According to HSE06@PBE, alpha-BeO has a calculated VBM–CBM gap of 9.29 eV. In experiments on it, the band gap is 10.6 eV (wurtzite).
At the WC level, Sc2InAlO6 in R3 shows a calculated VBM–CBM gap of 3.83 eV.
According to DFT-PBEsol, AuIn3 in Immm (remark: doubtful) has a Fermi-surface average of v<sub>F</sub> of 11.30 10⁵ m/s.
According to DFT-HSE06, cubic perovskite PbSnO<sub>3</sub> (at a pressure of 5 GPa) has a calculated E<sub>g</sub>^dir of 4.159 eV. Measurements on PbSnO3 (Fd-3m) at ambient pressure find a band gap of 2.8 eV (powder, UV-vis diffuse reflectance).